{"formula": "Hg2SSe", "sg": "#156", "xc": "PET-MAD-S 1.6 (machine-learned potential)", "volume [Å³ per atom]": 27.9}
{"formula": "ScAlO3", "sg": "R3c", "case": "+3.6% uniaxial strain along [11-20]", "xc": "rigid-ion Morse (force field)", "volume [Å³ per atom]": 10.2, "measured": "unstrained ScAlO3 (Pnma): volume 9.30 Å³/atom (283 K, diffraction)"}
{"formula": "rutile tin dioxide", "xc": "BLYP", "volume [Å³ per atom]": 13.5, "measured": "volume 11.97 Å³/atom (diffraction)"}
{"formula": "nickel", "sg": "#225", "case": "at 6 GPa", "xc": "PBEsol", "volume [Å³ per atom]": 10.1, "measured": "Ni (Fm-3m) at ambient pressure: volume 10.94 Å³/atom (diffraction)"}
{"formula": "RbNaBeF4", "sg": "#173", "xc": "PBEsol", "volume [Å³ per atom]": 16.4}
{"formula": "MgZn3Cr8O16", "sg": "#8", "xc": "PBE+U", "volume [Å³ per atom]": 10.9}
{"formula": "WHf2SiO8", "sg": "#6", "xc": "PET-OMat-S (machine-learned potential)", "volume [Å³ per atom]": 11.5}
{"formula": "CoNiAl2", "sg": "#25", "xc": "PBE", "volume [Å³ per atom]": 12.4}
{"formula": "B2AlP3", "sg": "#156", "xc": "MACE-MPA-0 (machine-learned potential)", "volume [Å³ per atom]": 14.3}
{"formula": "stannite-type CFTSe", "case": "-1% uniaxial strain along [110]", "xc": "PBEsol", "volume [Å³ per atom]": 22.2}
{"formula": "rock-salt scandium bismuthide", "sg": "#225", "xc": "r²SCAN", "volume [Å³ per atom]": 27.2}
{"formula": "Ga4NAs3", "sg": "#65", "xc": "GFN1-xTB (tight binding)", "volume [Å³ per atom]": 17.2}
{"formula": "MgAl2", "sg": "#139", "case": "at 4 GPa", "xc": "revPBE", "volume [Å³ per atom]": 17.4}
{"formula": "trigonal tellurium", "sg": "#152", "xc": "revPBE+D3", "volume [Å³ per atom]": 33.0, "measured": "volume 33.77 Å³/atom (diffraction)"}
{"formula": "stannite CZTSe", "case": "at 4 GPa", "xc": "r²SCAN", "volume [Å³ per atom]": 21.9, "measured": "Cu2ZnSnSe4 (I-42m) at ambient pressure: volume 22.93 Å³/atom (diffraction)"}
{"formula": "Ta2AuMg", "sg": "#47", "xc": "PBE", "volume [Å³ per atom]": 18.0}
{"formula": "TiHf2Si6", "sg": "#21", "xc": "PW91", "volume [Å³ per atom]": 15.7}
{"formula": "Sr2SnTiO6", "sg": "P4/mmm", "case": "at 12 GPa", "xc": "PET-OMat-S (machine-learned potential)", "volume [Å³ per atom]": 12.2}
{"formula": "InGaS3", "sg": "#148", "case": "-0.75% uniaxial strain along [0001]", "xc": "MACE-MPA-0 (machine-learned potential)", "volume [Å³ per atom]": 20.6}
{"formula": "PtPdF8", "sg": "#5", "case": "-0.5% uniaxial strain along [100]", "xc": "PET-MAD-S 1.6 (machine-learned potential)", "volume [Å³ per atom]": 12.7}
{"formula": "Ba2SrTi3O9", "sg": "#99", "xc": "PBE", "volume [Å³ per atom]": 13.1}
{"formula": "Ge3Si7", "sg": "#8", "case": "-2.4% uniaxial strain along [010]", "xc": "Tersoff (force field)", "volume [Å³ per atom]": 20.5}
{"formula": "stannite Cu2CdSiTe4", "sg": "I-42m", "case": "+1.6% uniaxial strain along [110]", "xc": "PBEsol", "volume [Å³ per atom]": 27.6}
{"formula": "wurtzite SiGe", "sg": "#186", "case": "-1.2% uniaxial strain along [0001]", "xc": "GFN1-xTB (tight binding)", "volume [Å³ per atom]": 23.0}
{"formula": "La2CoTiO6", "sg": "#225", "xc": "PET-OMat-S (machine-learned potential)", "volume [Å³ per atom]": 12.1}
{"formula": "hafnium ditelluride", "sg": "#164", "case": "+2% biaxial strain in the (0001) plane", "xc": "PBE+D3(BJ)", "volume [Å³ per atom]": 29.6}
{"formula": "L12-ordered PtFe3", "xc": "MACE-MPA-0 (machine-learned potential)", "volume [Å³ per atom]": 13.1, "measured": "volume 12.97 Å³/atom (diffraction)"}
{"formula": "Ag3AsSe3", "sg": "#161", "case": "at 4.5 GPa", "xc": "r²SCAN", "volume [Å³ per atom]": 21.3, "measured": "Ag3AsSe3 (R3c) at ambient pressure: volume 23.06 Å³/atom (diffraction)"}
{"formula": "HfNb2CN2", "sg": "#156", "xc": "r²SCAN", "volume [Å³ per atom]": 11.2}
{"formula": "AgSn8Sb", "sg": "#21", "xc": "PBEsol", "volume [Å³ per atom]": 26.7}
{"formula": "Ni6MoSi6", "sg": "#191", "xc": "r²SCAN", "volume [Å³ per atom]": 11.6}
{"formula": "Cu3NbSe3S", "sg": "#160", "xc": "PBE", "volume [Å³ per atom]": 22.9}